First-principles data

InGaP2 in R-3m, (11-20) surface, 8.0 Å film | HISS+SOC | theoretical minimum direct energy gap: 1.682 eV [observed: bulk Ga0.5In0.5P (alloy, F-43m): band gap 1.9 eV (298 K, direct, disordered, lattice-matched to GaAs, spectroscopic ellipsometry)]
GeO2 in C2/m, (001) surface, film 10.5 angstroms in thickness | HSE | theoretical minimum direct energy gap: 4.675 eV [observed: bulk GeO2 (rutile, P42/mnm): band gap 4.68 eV (10 K, optical absorption)]
RbK4CuSb2 (rubidium potassium copper antimonide) in R-3m, (11-20) surface, film 11.8 angstroms in thickness | HSE | theoretical minimum direct energy gap: 0.795 eV
ordered Cd0.25Zn0.75O in I-42m, (100) surface, film 7.0 angstroms in thickness | GGA-PBEsol | theoretical minimum direct energy gap: 0.537 eV [observed: Cd0.25Zn0.75O (alloy, P63mc): band gap 2.46 eV (film, near-band-edge luminescence)]
ordered Ge0.75Si0.25 in Pmm2, (010) surface, 19.5 Å film with H-terminated surfaces | GGA-PBEsol | theoretical minimum direct energy gap: 0.187 eV
Ge5Si in P21/m, (010) surface, 4.0 Å film with H-terminated surfaces | SCAN | theoretical minimum direct energy gap: 2.361 eV
Ga2AlBAs4 in Cm, (010) surface, film 3.8 angstroms in thickness | HISS | theoretical minimum direct energy gap: 2.808 eV
ε-InSe, 2D sheet, thickness of 3 layers | DFT-LDA | theoretical minimum direct energy gap: 0.714 eV [observed: InSe (P-6m2): optical gap 1.9 eV (film, 2 layers, 300 K, photoluminescence)]
Ag2HgGeS3Se in Cm, (010) surface, 15.9 Å film | HSE | theoretical minimum direct energy gap: 1.688 eV
Sc2Te3 (scandium telluride) in R-3, (10-10) surface, film 8.1 angstroms in thickness | HSE | theoretical minimum direct energy gap: 1.153 eV
WTiO4 in P21212, (010) surface, 9.9 Å film | GGA-PBEsol | theoretical minimum direct energy gap: 0.280 eV
MgZrN2 (magnesium zirconium nitride) in Pnma | r²SCAN | theoretical minimum direct energy gap: 1.834 eV
LiYI4 (lithium yttrium iodide) in P2/m | HSE06+D3 | theoretical minimum direct energy gap: 3.204 eV
GaBNP in C2/m, 2D sheet, thickness of 5 layers | HISS+SOC | theoretical minimum direct energy gap: 3.292 eV
SrPdTe (strontium palladium telluride) in I41md | optB88-vdW (remark: doubtful: the gap is so narrow that the bands may be crossed or inverted) | theoretical minimum direct energy gap: 0.366 eV
BeTlSbCl6 in P3, 2D sheet, thickness of 2 layers | HSE12s | theoretical minimum direct energy gap: 3.627 eV
Ba2Cu2O3 (barium copper oxide) in C2/m, (100) surface, film 6.5 angstroms in thickness | GGA-PBEsol | theoretical minimum direct energy gap: 1.663 eV
Tl2PtCl4Br2 in I4/mmm, (101) surface, 5.7 Å film | GGA-PBEsol | theoretical minimum direct energy gap: 1.579 eV
ZrTaN3 (zirconium tantalum nitride) in Pnma, (100) surface, film 11.4 angstroms in thickness | HISS+SOC | theoretical minimum direct energy gap: 1.526 eV
IrBiS (iridium bismuth sulfide) in Pca21, (100) surface, film 9.2 angstroms in thickness | HISS+SOC | theoretical minimum direct energy gap: 0.652 eV
Ca2NH in R-3m, (11-20) surface, film 7.1 angstroms in thickness | HISS | theoretical minimum direct energy gap: 2.160 eV
Ag4SiO4 in P42/n, (001) surface, 9.3 Å film | HSE | theoretical minimum direct energy gap: 1.481 eV
GeO in Pca21 | HSEsol | theoretical minimum direct energy gap: 2.730 eV | hole conductivity effective mass (directional harmonic mean): 0.927 m_e
Mg2CdO3 in Cc, (010) surface, 15.1 Å film | HSE | theoretical minimum direct energy gap: 3.278 eV
SnGe4S4Te in R3m | TM | theoretical minimum direct energy gap: 0.233 eV
ordered Hg0.2Zn0.8S0.2Te0.8 in Imm2 | SOGGA | theoretical minimum direct energy gap: 0.534 eV
SnTeS4 in C2/m | HSE06+D3 | theoretical minimum direct energy gap: 1.679 eV
ordered HfS1.5Se0.5 in Pm, 2D sheet, layer count 1 | HSE06+D3 | theoretical minimum direct energy gap: 1.734 eV | hole conductivity effective mass (directional harmonic mean): 0.240 m_e
Nb2Mo3Se10 in Cm, sheet, 1 layer | r²SCAN | theoretical minimum direct energy gap: 0.276 eV
Tl5Br4I in C2/m | HSEsol | theoretical minimum direct energy gap: 2.827 eV
AgSbS2 in P2/c, (001) surface, film 5.4 angstroms in thickness | HSEsol | theoretical minimum direct energy gap: 1.638 eV [observed: bulk AgSbS2 (miargyrite, monoclinic, Cc): band gap 1.72 eV (powder, diffuse reflectance spectroscopy)]
SrSO3 in P21/m, (010) surface, film 10.5 angstroms in thickness | HSE06@PBE | theoretical minimum direct energy gap: 5.548 eV